Task: estimate the SevenNet-0 (machine-learned potential) result for Sc2PbHfO6 in R3, #146.
Answer: volume 13.3 Å³/atom

Task: estimate the vdW-DF2 result for tungsten difluoride dioxide in Pmc2_1, #26.
Answer: volume 20.5 Å³/atom

Q: What does r²SCAN give for MgRuPtAl in F-43m, #216?
A: The volume is 14.1 Å³/atom.

Task: estimate the r2SCAN+rVV10 result for WMoS4 in Cm, #8.
Answer: volume 18.1 Å³/atom

Q: What does HISS give for CrIr5 in P-62m, #189?
A: The volume is 13.3 Å³/atom.

Task: estimate the HISS result for CrTiTaC3 in Imm2, #44.
Answer: volume 10.1 Å³/atom

Task: estimate the r2SCAN+D3(BJ) result for carbon disulfide in Cmce, #64 (at 3 GPa).
Answer: volume 20.7 Å³/atom

Q: What does r²SCAN give for hexagonal diamond (carbon)?
A: The volume is 5.7 Å³/atom.
When C (P63/mmc) is measured, the volume is 5.56 Å³/atom (diffraction).

Q: What does GGA-PBEsol give for Cd2Sn2As2BiSb in C2, #5 (at 1 GPa)?
A: The volume is 30.9 Å³/atom.

Q: What does r²SCAN give for CuHg2InSe4 in I-42m?
A: The volume is 27.0 Å³/atom.

Q: What does GGA-PBEsol give for MgZn2AsClI2 in Pm, #6?
A: The volume is 29.3 Å³/atom.

Q: What does PET-MAD-S 1.6 (machine-learned potential) give for HfTaCu in P4/nmm, #129?
A: The volume is 17.1 Å³/atom.